* InSb (indium antimonide): WC cell volume per atom 34.6 A^3/atom [experiment: volume 34.12 Å³/atom (diffraction)]
* LaNbO4 [P-4m2]: PET-OMat-S (machine-learned potential) cell volume per atom 12.9 A^3/atom [experiment: LaNbO4 (C2/c): volume 13.85 Å³/atom (diffraction)]
* Sc4AlInN6 (scandium aluminum indium nitride) [Pm, #6]: MACE-MPA-0 (machine-learned potential) cell volume per atom 11.2 A^3/atom
* MoSSe [P63mc, #186]: PBE+D3(BJ) cell volume per atom 18.4 A^3/atom